First-principles data

Calculations on CoNi2Al3 (010) (space group Cmmm) (18.4 Å slab) with PBE yield a surface energy γ of 1.58 J m⁻².
With PBE+D4, we obtain for a neutral gallium vacancy defect (site 1 of 2) in In2Ga2S3Se (space group P3m1) (+1.5% biaxial (0001) strain, 32-atom supercell, elemental reference states) (remark: doubtful: it includes the strain energy of another functional's geometry) a ΔEf of 2.92 eV.
Calculations on a germanium substitutional on phosphorus (4-fold site) in WP2 (space group Cmc21) (site fraction 1/24) with r²SCAN+SOC (remark: doubtful: it includes the strain energy of another functional's geometry) yield an energy of substitution of 1.05 eV.
Measurements on undoped WMoS4 (alloy, P63/mmc) find a band gap of 1.4 eV (photoluminescence at ambient conditions). Calculations on a neutral sulfur vacancy defect (site 3 of 4) in WMoS4 (space group P-3m1) (supercell size: 48 atoms) with HSE06 yield a calculated largest spacing between adjacent energy levels near the Fermi level of 0.627 eV and a calculated highest occupied to lowest unoccupied eigenvalue gap of 0.627 eV.
With PBEsol, we obtain for a neutral gallium vacancy defect in Mn2GaAlSn2 (space group P4mm) (supercell size: 24 atoms) a DOS near EF (about ±0.4 eV) of 0.573 states/eV per atom, a spin polarisation in the vicinity of the Fermi level of -21.80 %, a net spin magnetic moment per cell of 15.86 μ_B and a maximum atom-resolved spin moment of 2.169 μ_B.
With PBEsol, we obtain for TiVS2 (010) (space group Pmc21) (5.8 Å slab) an average distance from each atom to its closest neighbor of 2.298 Å, a height difference between the highest and lowest nuclei in the film of 4.734 Å and a smallest interatomic separation of 2.255 Å.
With PBE, we obtain for trigonal Te (0001) (6.0 Å slab) an average distance from each atom to its closest neighbor of 3.090 Å, a height difference between the highest and lowest nuclei in the film of 3.353 Å and a smallest interatomic separation of 3.090 Å.
Calculations on face-centered cubic La (001) (12.8 Å slab) with PBEsol (remark: doubtful) yield a DOS near EF (about ±0.2 eV) of 1.445 states/eV per atom.
Calculations on an arsenic substitutional on silicon (next to 5 Co and 3 Fe) in Fe3Co3Si2 (space group R3m) (with 12.5% arsenic) with PBEsol yield a net spin magnetic moment per cell of 42.34 μ_B and a maximum atom-resolved spin moment of 2.703 μ_B.
Calculations on the (11-20) surface of Zn2SeTe (space group P3m1) (8.4 Å film) with PET-OMAD-S (machine-learned potential) yield a surface energy γ of 0.26 J m⁻².
Calculations on Ag3PS4 (100) (space group Pmn21) (15.1 Å slab) with LAK yield an ionisation energy of 5.87 eV.
With PBEsol, we obtain for the (110) surface of MgZnO2 (space group P4/mmm) (6.4 Å film) an ionisation energy of 4.53 eV.